When LiNiMg2 (space group Fm-3m, no. 225) is calculated with DFT-PBEsol, the elastic constant C44 is 45.68 GPa, the Poisson's ratio (Hill average) is 0.260, the longitudinal speed of sound in a polycrystal is 5.752 km/s, the transverse speed of sound in a polycrystal is 3.276 km/s and the elastic Debye temperature is 434.4 K.

We ran PET-OMat-S (machine-learned potential) on CuNiRh4 (space group P3m1, no. 156) (under uniaxial strain of -2.4% in the [0001] direction) and found that its volume is 13.2 Å³/atom.

When ordered Sc2.5Al0.5BN4 (space group P3m1, no. 156) (at 3 gigapascals) is calculated with r2SCANh, the computed band gap is 2.80 eV.

When Nb4O5 (space group P4_2/nmc, no. 137) (-1.2% (100) biaxial strain) is calculated with MGGAC, the density of states within about 0.4 eV of the Fermi level is 0.254 states/eV per atom.

We ran DFT (r2SCAN) on Heusler Co2MnSi (space group Fm-3m, no. 225) (+2% (111) biaxial strain) and found that its volume is 11.2 Å³/atom. Measurements on unstrained Co2MnSi (Fm-3m) find a volume of 11.09 Å³/atom (diffraction).

We ran PET-OMAD-S (machine-learned potential) on AlPbZnZr (space group Pmmm, no. 47) (-0.8% (001) biaxial strain) and found that its volume is 19.0 Å³/atom.

When Zn5HgSe3Te3 (space group P3m1) (at 1.5 GPa) is calculated with HLE16, the median energy of the optical transitions is 5.303 eV.

We ran PET-MAD-S 1.6 (machine-learned potential) on inverse spinel magnesium orthotitanate (space group Imma, no. 74) (+1.5% (001) biaxial strain) and found that its energy relative to the unstrained cell is 3.175 meV/atom and its mean in-plane stress, positive in tension is 3.131 GPa.

We ran hybrid DFT (HSE06) on CoMo5Ti2 (space group Pmmm, no. 47) (under uniaxial strain of +2% in the [100] direction) and found that its density of states within about 0.2 eV of the Fermi level is 0.547 states/eV per atom, its spin polarisation near the Fermi level is 19.93 % and its largest spin moment on one atom is 1.810 μB.

We ran GW (G0W0 from r2SCAN) on BiN2F5 (space group Immm, no. 71) (+1.5% (100) biaxial strain) and found that its computed band gap is 6.69 eV.

When CuAgSO4 (space group I-4, no. 82) is calculated with HSEsol, the onset of strong absorption (10 per μm) is 5.209 eV, the reflectance at 589 nm is 8.093 %, the refractive index at 589 nm is 1.795, the extinction coefficient at 589 nm is 0.000, the refractive index at 193 nm is 1.976 and the extinction coefficient at 193 nm is 0.134.

When PbSiGe2 (space group Amm2) is calculated with DFT-PBEsol, the volume is 26.0 Å³/atom.

We ran PBEsol+SOC on GaMnNi2 (space group I4/mmm, no. 139) (at 15 gigapascals) and found that its magnetic moment is 0.98 μB/atom. As measured, GaMnNi2 (Fm-3m) at ambient pressure has a saturation moment per atom of 1.05 μB.

We ran hybrid DFT (HSE06) on Al4ZnAs4Se (space group R3m, no. 160) and found that its bulk modulus is 72 GPa.

When pentafluorophenylsilver (AgC6F5) (space group Cmcm, no. 63) (+3.38% [001]/[100] shear strain) is calculated with evGW@r2SCAN, the computed band gap is 5.86 eV.

When bismuth nickelate (BiNiO3) (space group R-3c, no. 167) is calculated with WC, the computed band gap is 0.00 eV. Measurements on BiNiO3 (triclinic distorted perovskite, P-1) find a band gap of 1.1 eV (powder, soft X-ray emission and absorption).

When CuBa2O3 (space group Immm, no. 71) is calculated with DFT-PBEsol, the volume is 16.6 Å³/atom.

When ordered SnS0.5Te0.5 (space group P4/mmm, no. 123) is calculated with hybrid DFT (HSE06) (remark: doubtful: it includes the strain energy of another functional's geometry), the formation energy is -0.21 eV/atom.

When GeSi5 (space group P3m1) (-2.4% uniaxial strain along [11-20]) is calculated with DFT (LDA), the energy relative to the unstrained cell is 6.165 meV/atom and the uniaxial stress, positive in tension is -3.845 GPa.

We ran DFT-PBEsol on CoNbGe (space group Pnma, no. 62) and found that its density of states within about 0.4 eV of the Fermi level is 0.612 states/eV per atom.

When ordered Ba1.5Sr0.5GeO3 (space group P-3m1, no. 164) (keeping the Ba3SrSn2O6 lattice) is calculated with DD-RSH-CAM+SOC, the computed smallest direct gap is 4.094 eV.

When Cu3Ni2 (space group Immm, no. 71) (+1% (100) biaxial strain) is calculated with DFT (r2SCAN) (remark: doubtful), the spin polarisation near the Fermi level is -59.03 %, the energy relative to the unstrained cell is 2.025 meV/atom and the mean in-plane stress, positive in tension is 3.088 GPa.

We ran DFT (r2SCAN) on BiBa (space group P6_3/mmc, no. 194) and found that its formation energy is -1.07 eV/atom.

When EuI3O9 (space group P2_1/c, no. 14) is calculated with DFT (r2SCAN), the magnetic moment is 0.46 μB/atom.